compound  space group  system  method  remark  result  experiment
hafnium titanate  P2_12_12  under biaxial strain of -2% in the (001) plane  PBE  doubtful  mean electron effective mass 5.28 electron masses  -
yttrium orthoaluminate  R-3c  -  PBE  -  density 5.254 g/cm³; mean distance to the nearest neighbour 1.975 Å; lattice constant a 5.305 Å; lattice constant c 12.75 Å; mean distance from the Y site to its 3 nearest neighbours 2.246 Å  YAlO3 (perovskite, Pnma): density 5.37 g/cm³ (single crystal)
MnHgS2  P-4m2  -  PET-OMat-S (machine-learned potential)  not the ground state  elastic constant C44 22.25 GPa  -
BaSrF2Cl2  Imma  -0.5% [010] uniaxial strain  PET-MAD-S 1.6 (machine-learned potential)  -  energy relative to the unstrained cell 0.095 meV/atom; uniaxial stress, positive in tension -0.284 GPa  -
cubic potassium hexafluorosilicate  -  -  PBEsol+D3  doubtful  hole mass (harmonic mean over directions) 4.667 m_e  -
AuAg3Sn4  P2/m  -  PBEsol  -  density of states within about 0.2 eV of the Fermi level 0.358 states/eV per atom  -
Ni3Zn3GaSb  Amm2  under biaxial strain of +2.4% in the (001) plane  WC  -  density of states within about 0.2 eV of the Fermi level 0.402 states/eV per atom  -
SnC11  P-6m2  -  GFN1-xTB (tight binding)  without LO-TO splitting  highest zone-center phonon frequency 2429 cm⁻¹  -
CdZnTe2  R3m  -4.5% biaxial strain parallel to (0001), zero out-of-plane strain  PBE  -  calculated smallest direct gap 0.966 eV  -
SnTiO2Se  Pmm2  at a pressure of 20 GPa  revPBE  -  volume 14.6 Å³ per atom  -
ScGaAl2N4  P3m1  -  r2SCAN  -  volume 11.6 Å³ per atom  -
VWS3Se  P3m1  -  rev-vdW-DF2  -  density 6.262 g/cm³; mean distance to the nearest neighbour 2.408 Å; lattice constant a 3.203 Å; lattice constant c 12.23 Å; mean distance from the V site to its 6 nearest neighbours 2.363 Å  -
ScAl3N4  P-43m  lattice parameters set to GaAl3N4 values  GW (G₀W₀@PBE)  -  calculated band gap 4.42 eV  -
6H-SiC  P63mc  started as P63mc  PET-OMAD-S (machine-learned potential)  -  energy relative to the P3m1 structure -0.54 meV/atom  -
Sn7ZnO8  Cm  -  HSE06@PBE  -  calculated band gap 1.18 eV  -
LaYN2  P4/mmm  -  r2SCAN  -  formation energy -1.72 eV per atom  -
SnSeTe  P3m1  at a pressure of 2 GPa  PBE+D3(BJ)  -  density 6.895 g/cm³; mean distance to the nearest neighbour 2.857 Å; mean distance from the Sn site to its 6 nearest neighbours 2.876 Å  -
PbAl2ZrO6  P4/mmm  -  LDA  doubtful  hole mass (harmonic mean over directions) 0.461 m_e  -
Zn4TeSe2S  P-42m  -  PET-OMat-S+D3(BJ) (machine-learned potential)  -  lowest optical phonon at the zone centre (negative if imaginary) 60.82 cm⁻¹  -
Na2SnMoO6  R-3  -  PBEsol  -  volume 11.7 Å³ per atom  -
Ga3AlN4  P3m1  +3% biaxial strain parallel to (0001), zero out-of-plane strain  PBEsol  -  mean distance to the nearest neighbour 1.962 Å; shortest distance from Ga to its first shell of neighbours 1.979 Å; longest distance from Ga to its first shell of neighbours 1.985 Å  -
MgZnO2  P-6m2  uniaxial ε_[0001] = +1.6%, ε⊥ = 0  HSE06@PBE  -  calculated smallest direct gap 3.764 eV  MgZnO2 (alloy, P63mc): band gap 4.5 eV (film)
silicon diselenide  P-3m1  -  PBEsol+D3(BJ)  doubtful: it includes the strain energy of another functional's geometry  energy relative to the Ibam structure -87.61 meV/atom  -
Pt2Si3C3Sn2  P3m1  under biaxial strain of +1.2% in the (11-20) plane  r2SCAN  -  density of states within about 0.2 eV of the Fermi level 0.275 states/eV per atom  -